Calculated properties

C2Ge7Si3 [P3m1]; DFT-PBEsol; average volume per atom: 18.2 Å3/atom
AlLaZnIn2 [I-4m2]; DFT-PBEsol; density of states within about 0.2 eV of the Fermi energy: 0.363 states/eV per atom; free-carrier plasma energy averaged over all directions: 3.509 eV; intraband plasma energy for polarisation parallel to the basal plane: 3.707 eV; ωp ∥ c: 3.075 eV; orientation-averaged ρλ product: 23.98 10⁻¹⁶ Ω m²; in-plane ρλ product: 22.52 10⁻¹⁶ Ω m²
Ti4AuZnC2 [P-6m2]; DFT-PBEsol; electrical resistivity at 300 K: 45.0 μΩ-cm
GaAl3AsSb3 [Amm2], under 2 GPa; DFT-r2SCAN; theoretical smallest direct gap: 0.255 eV
RbKAuBi [Ama2]; DFT-PBEsol; K0: 15 GPa
ZnAs2 [P-3m1]; TASK; theoretical VBM–CBM gap: 0.00 eV; vs measured: ZnAs2 (P21/c): band gap 0.92 eV
Cu3Ni [R-3m]; EAM (force field); average volume per atom: 12.4 Å3/atom
As2S2Se [R3m]; MACE-MPA-0+D3(BJ) (machine-learned potential); c44: 5.77 GPa; Poisson's ratio (Hill): 0.320
RbCaSbCl6 [P312]; MACE-MPA-0+D3(BJ) (machine-learned potential); K0: 13 GPa
La4Ti2MgZnN2 [I4/mmm]; DFT-PBEsol; density of states within about 0.2 eV of the Fermi energy: 0.962 states/eV per atom; spin polarisation near the Fermi level: 13.98 %; G_Hill: 42.30 GPa; Hill-averaged Young's modulus: 106.8 GPa; c11: 95.19 GPa; c12: 57.50 GPa
half-Heusler TiPtGe; DFT-PBEsol; wavenumber of the lowest-lying optical phonon at the Brillouin zone centre (negative if imaginary): 198.2 cm⁻¹; isotropic average of the lattice thermal conductivity tensor at 300 K: 27.43 W/mK; mean κ_lat of the monoisotopic crystal at T = 300 K: 28.26 W/mK
MgLaNi2P2 [P-3m1], -0.5% (11-20) biaxial strain; DFT (LDA); theoretical VBM–CBM gap: 0.00 eV
Pd2AuIn [P4/mmm]; AM05; density of states within about 0.2 eV of the Fermi energy: 0.182 states/eV per atom
ZrTi2Si2 [P4/mbm]; r2SCAN+SOC; average volume per atom: 16.3 Å3/atom
NaScTe2 [P-3m1]; DFT (LDA); theoretical VBM–CBM gap: 0.60 eV; vs measured: NaScTe2 (R-3m): band gap 1.2 eV (powder, optical absorption)
Ti2Mo2N3 [C2/m]; DFT-r2SCAN; Mo-site bond length averaged over the 4 nearest neighbours: 2.144 Å
Mg2HfZr3In6 [I4mm], under 3 GPa; DFT-HSE06; average volume per atom: 21.3 Å3/atom
In2Al2N3P [Cm]; PET-MAD-S 1.6 (machine-learned potential) (remark: without LO-TO splitting); highest phonon wavenumber at q = 0 (without LO–TO splitting): 686 cm⁻¹
BSi2As [I-42d], +1% (100) biaxial strain, out-of-plane dimension fixed; DFT-PBEsol; wavenumber of the lowest-lying optical phonon at the Brillouin zone centre (negative if imaginary): 144.9 cm⁻¹
Sr4SbPBr2 [I-4m2], at 2 GPa; DFT-r2SCAN; a-axis lattice constant: 6.293 Å; c lattice constant: 13.00 Å; mass density: 4.278 g/cm³; ⟨dNN⟩: 3.070 Å; minimum distance from Br to its nearest neighbors: 3.147 Å; d_max from Br to its first coordination shell: 3.318 Å
MgLa3Y2 [P4/mmm], -1.5% uniaxial strain parallel to [110]; optB88-vdW; average volume per atom: 33.0 Å3/atom
Sc2Se [P63/mmc]; r2SCAN+rVV10; E_form: -1.14 eV/atom
Pt2AgAu [P2/m], +1% (001) biaxial strain; rev-vdW-DF2; average volume per atom: 16.3 Å3/atom
YTi2N3 [I4/mmm]; DFT-PBEsol; c33: 457.1 GPa; c44: 145.9 GPa; Poisson's ratio (Hill): 0.219; longitudinal sound velocity vl (polycrystalline): 8.705 km/s; transverse acoustic velocity vT in polycrystalline form: 5.224 km/s; Debye temperature from elastic constants: 773.3 K
CaIn2Cl4 [C2/m]; DFT-r2SCAN (remark: doubtful: it includes the strain energy of another functional's geometry); E_form: -1.71 eV/atom
Cu3AlGa2S6 [C2/m]; DFT-PBEsol; transverse acoustic velocity vT in polycrystalline form: 2.304 km/s; Debye temperature from elastic constants: 291.4 K
Nb2O2IBr3 [P1], +1% uniaxial strain parallel to [010]; HSE06+D3(BJ); average volume per atom: 23.0 Å3/atom
BeTe [P-3m1]; B1WC; theoretical VBM–CBM gap: 2.69 eV; vs measured: BeTe (F-43m): band gap 2.8 eV (indirect)
HgMoO4 [C2/c]; DFT-r2SCAN; highest Gamma-point phonon wavenumber of the calculated cell: 931.7 cm⁻¹
TiC [P6/mmm]; DFT-r2SCAN; density of states within about 0.2 eV of the Fermi energy: 0.355 states/eV per atom; free-carrier plasma energy averaged over all directions: 5.016 eV; intraband plasma energy for polarisation parallel to the basal plane: 5.218 eV; ωp ∥ c: 4.584 eV; orientation-averaged ρλ product: 11.08 10⁻¹⁶ Ω m²; in-plane ρλ product: 10.53 10⁻¹⁶ Ω m²
NiSi [Fm-3m]; DFT-HSE06 (remark: doubtful: it includes the strain energy of another functional's geometry); structural energy difference relative to the Pnma form: 598.4 meV atom⁻¹
SnGe2SSeTe [Cm]; DFT-HSE06 (remark: doubtful: it relaxed to a cell whose proportions differ from the given one's by over 8%); average electron effective mass: 0.24 mₑ